Formula & Symmetry & Method & Volume [Å³/atom] & expt. \\
\hline
Tl2PrPmSe4 & No. 10 & r²SCAN+rVV10 & 30 & - \\
Rb3AcV2O8 & No. 164 & r2SCAN & 19 & - \\
RbNaWSe4 & No. 11 & r²SCAN+rVV10 & 31 & - \\
SrCaIr2N2 & No. 115 & r2SCAN & 18 & - \\
Ti2Ni2PdPtAl2 & No. 115 & r2SCAN & 14 & - \\
cubic double perovskite Ba2YRuO6 & - & r2SCAN & 15 & volume = 14.50 Å³/atom (diffraction) \\
Rb2B4O5(OH)4·H2O & No. 2 & r2SCAN & 11 & - \\
CaIn6Ga & No. 123 & r2SCAN & 25 & - \\
RbK2RhH6 & No. 225 & r2SCAN & 15 & - \\
VCrGaC & P-6m2 & r2SCAN & 12 & - \\
FrH2 & No. 12 & r²SCAN+rVV10 & 26 & - \\
LaPd2Cu3 & No. 191 & r2SCAN & 17 & - \\